When VMnGaC (P-6m2) is calculated with PET-OMat-S (machine-learned potential) (remark: without LO-TO splitting), the highest phonon wavenumber at q = 0 (without LO–TO splitting) is 682 cm^-1.

When hexagonal graphite (C) (+0.75% uniaxial deformation along [1-100]) is calculated with r2SCAN+rVV10, the V/N is 8.8 Å^3/atom. Experiment gives unstrained C (P63/mmc) a volume of 8.82 Å³/atom (diffraction).

We ran DFT (PBEsol) on HgSnBi2 (Fm-3m, no. 225) (1.5 GPa) (remark: doubtful) and found that its density of states N(E) averaged over approximately EF ± 0.2 eV is 0.639 states/eV per atom and its average vF is 8.473 10⁵ m/s.

We ran r2SCAN meta-GGA on Ti2Nb2IrCu (P4/mmm) and found that its crystal density is 9.400 g/cm3, its mean distance to the closest neighbouring atom is 2.702 Å, its lattice parameter a is 3.099 Å, its c lattice constant is 9.884 Å and its average distance from the Nb site to its 12 nearest neighbors is 2.877 Å.